SnSSe, freestanding sheet by rev-vdW-DF2 -> hole eff. mass (directional harmonic avg.) 0.383 m_0
CoCu [P-6m2] by SCAN -> magnetic moment per atom 0.90 Bohr magnetons per atom
WMo₂C₃ [P-6m2] by PET-MAD-S 1.6 (machine-learned potential) -> mean atomic volume 10.5 A^3/atom
TiWN [Cm], -2.25% equibiaxial strain in (001) by GGA-PBEsol -> density of states N(E) averaged over approximately E_F ± 0.2 eV 0.357 states/eV per atom, total energy per atom referenced to zero strain 19.17 meV/atom, average in-plane normal stress (+ tensile, − compressive) -11.56 GPa
YAlO3 [Imma], +1.5% uniaxial strain along [001] by AM05 -> calculated band gap 4.25 eV
AuGaBi₂ [P4/mmm] by PET-OMAD-S (machine-learned potential) -> K_0 71 GPa
AgAl₃ [P4/mmm] by r²SCAN (remark: doubtful) -> Fermi velocity averaged over the Fermi surface 10.41 10⁵ m/s
hexagonal Li3P [P63/mmc], +2% biaxial strain in the (0001) plane by revPBE+D3(BJ) -> total energy per atom referenced to zero strain 4.693 meV/atom, average in-plane normal stress (+ tensile, − compressive) 2.784 GPa
W3ReSe8 [P-6m2] by DFT-LDA -> density of states N(E) averaged over approximately E_F ± 0.4 eV 0.256 states/eV per atom, highest spin magnetic moment among all atomic sites 0.000 Bohr magnetons
ordered Cd₀.₈Hg₀.₂Te [Imm2], +1.5% [100] uniaxial strain, lateral dimensions fixed by HSE06@PBE -> calculated band gap 0.92 eV; vs lab value: unstrained Cd0.8Hg0.2Te (alloy, F-43m): band gap = 1.05 eV (300 K, optical transmission)
orthorhombic ZnGeN₂ [Pna2₁], +1.2% equibiaxial strain in (010) by SevenNet-0 (machine-learned potential) -> mean atomic volume 11.9 A^3/atom; vs lab value: unstrained ZnGeN2 (Pna21): volume = 11.40 Å³/atom (diffraction)
Ca₂TiSnO₆ [Fm-3m] by GGA-PBEsol (remark: doubtful) -> average electron effective mass 2.08 m_0
CdS [P6₃/mmc] by DFT-LDA (remark: doubtful: it includes the strain energy of another functional's geometry) -> total energy per atom referenced to the wurtzite (B4) structure 119.9 meV/atom
Li₂Zn₃Te₄ [P-43m], -0.8% equibiaxial strain in (111) by PBE0@PBE -> calculated band gap 3.00 eV
ordered Mg₀.₅Cd₀.₅Al₂O₄ [F-43m] by MACE-MPA-0 (machine-learned potential) -> formation energy per atom -2.83 eV per atom
CsAu [Pm-3m], in the RbAu lattice by r²SCAN (remark: without LO-TO splitting) -> highest-frequency Γ mode without LO–TO splitting 76 cm-1